CuScS2 (P3m1): calculated and measured properties

Band gap. Calculations give 2.43 eV with PBE0, 1.72 eV with GW (G₀W₀@PBE), 1.28 eV with PBE+U, 1.75 eV with GW (G₀W₀@PBEsol), 1.89 eV with HSE06, 1.09 eV with r²SCAN, 0.76 eV with PBEsol, 0.97 eV with revPBE, 1.77 eV with DD-r²SCANH with spin-orbit coupling, 1.80 eV with GW (G₀W₀@LDA), 0.80 eV with SOGGA, 1.81 eV with RS-DDH, 0.91 eV with optB88-vdW and 0.69 eV with LDA. In the lab it is 2.05 eV (powder, diffuse reflection spectroscopy).

Lattice constant c. Calculations give 6.025 Å with PBE, 6.074 Å with HSE06, 5.998 Å with r²SCAN and 5.917 Å with PBEsol. Measurements give 6.099 Å (trigonal) and 6.098 Å (diffraction).

Lattice constant a. Calculations give 3.741 Å with HSE06, 3.702 Å with PBEsol, 3.734 Å with r²SCAN and 3.755 Å with PBE. Experiment gives 3.733 Å (diffraction) and 3.729 Å (trigonal).

Volume. Calculations give 18.36 Å³/atom with PBE, 18.31 Å³/atom with SevenNet-l3i5 (machine-learned potential), 18.13 Å³/atom with rev-vdW-DF2, 17.51 Å³/atom with PBEsol, 17.91 Å³/atom with r²SCAN+rVV10, 18.39 Å³/atom with optB88-vdW, 18.89 Å³/atom with LAK, 17.87 Å³/atom with r²SCAN+D3(BJ)-ATM, 18.87 Å³/atom with PBE+U, 18.11 Å³/atom with r²SCAN, 19.9 Å³/atom with vdW-DF2, 17.95 Å³/atom with vdW-DF3-opt2, 16.99 Å³/atom with LDA and 18.41 Å³/atom with HSE06. In the lab it is 18.40 Å³/atom (diffraction).

Direct gap. Calculations give 1.54 eV with revPBE, 2.87 eV with GLLB-SC, 2.68 eV with HSE06, 3.21 eV with PBE0, 2.53 eV with GW (G₀W₀@PBEsol), 2.63 eV with HSEsol, 1.51 eV with PBE, 2.55 eV with GW (G₀W₀@LDA), 2.47 eV with G₀W₀@r²SCAN, 1.74 eV with r²SCAN+D3(BJ)-ATM, 1.74 eV with r²SCAN, 3.31 eV with HISS+SOC, 1.49 eV with PBEsol and 2.57 eV with GW (G₀W₀@PBE). Experiment gives 2.3 eV (smallest direct gap, optical absorption).